{"compound": "(11-20)-oriented CdSe₂Zn surface", "space_group": "P3m1", "system": "8.4 Å film", "method": "PBE+D3(BJ)", "ionization potential [eV]": 5.9}
{"compound": "FeIn2S4", "space_group": "I41/amd", "system": "Br substituting for S, 1 in 16", "method": "DFT (PBEsol)", "ΔE_sub [eV]": -0.1}
{"compound": "(001)-oriented GeSiSn surface", "space_group": "C2/m", "system": "16.0 Å film, hydrogen-capped", "method": "PBE+D3(BJ)", "ionization potential [eV]": 4.6}
{"compound": "In3Al2As5", "space_group": "Imm2", "method": "PET-OMAD-S+D3(BJ) (machine-learned potential)", "transverse elastic wave velocity in the polycrystal [km/s]": 2.323, "θD^el [K]": 264.0}
{"compound": "CIn₂N", "space_group": "R-3m", "system": "neutral carbon monovacancy (VC), 28-atom cell", "method": "DFT (r2SCAN)", "electronic density of states near the Fermi level (within about 0.4 eV) [states/eV per atom]": 0.286}
{"compound": "MoSSe", "space_group": "P6₃mc", "system": "2D form, 2 layers", "method": "DFT (r2SCAN)", "calculated minimum vertical band gap [eV]": 1.128}
{"compound": "HfS₄Zr", "space_group": "P-3m1", "system": "niobium at the zirconium position (NbZr), 1 in 9", "method": "hybrid DFT (HSE06)", "remark": "doubtful", "calculated largest gap near EF [eV]": 0.692, "total spin magnetic moment of the cell [Bohr magnetons]": 1}
{"compound": "CoAl (cobalt aluminide)", "space_group": "R-3m", "system": "(11-20) slab, 4.1 Å film", "method": "DFT-LDA", "workfunction [eV]": 4.2}
{"compound": "Li3InGa", "space_group": "R3m", "method": "PET-OMat-S (machine-learned potential)", "frequency of the lowest Γ-point optical mode (negative values denote imaginary frequencies) [cm-1]": 115.2}
{"compound": "(100)-oriented Pb₂Se₃Sn surface", "space_group": "Immm", "system": "6.4 Å film", "method": "r2SCAN+rVV10", "calculated band-gap energy [eV]": 0.0, "expt.": "Pb2Se3Sn (alloy, Fm-3m): band gap 0.1 eV (film, doped, 2 K, infrared Landau-level magneto-spectroscopy)"}
{"compound": "Sc3InAlN5", "space_group": "I4mm", "method": "DFT-LDA", "calculated band-gap energy [eV]": 0.2}
{"compound": "AlAs₄Ga₃", "space_group": "P1", "system": "neutral arsenic-on-gallium antisite (AsGa) (site 1 of 3), 32-atom cell, from the pure elements", "method": "PET-OMat-S (machine-learned potential)", "formation enthalpy [eV]": 1.9}
{"compound": "(11-20)-oriented wurtzite aluminum arsenide surface", "system": "6.0 Å film", "method": "RPBE", "calculated minimum vertical band gap [eV]": 1.388, "expt.": "bulk AlAs (zinc blende, F-43m): smallest direct gap 2.9 eV (photoresponse of surface barrier contact)"}
{"compound": "ScGa3O6", "space_group": "R3", "method": "AM05", "atomic volume [A^3/atom]": 10}
{"compound": "GaIn₃Te₄", "space_group": "I-42m", "system": "germanium at the gallium position (GeGa), 1 in 4", "method": "DFT (r2SCAN)", "ΔE_sub [eV]": 1.3}
{"compound": "(110)-oriented chalcopyrite silver indium selenide surface", "space_group": "I-42d", "system": "10.9 Å film", "method": "DFT-LDA", "EA [eV]": 4.8}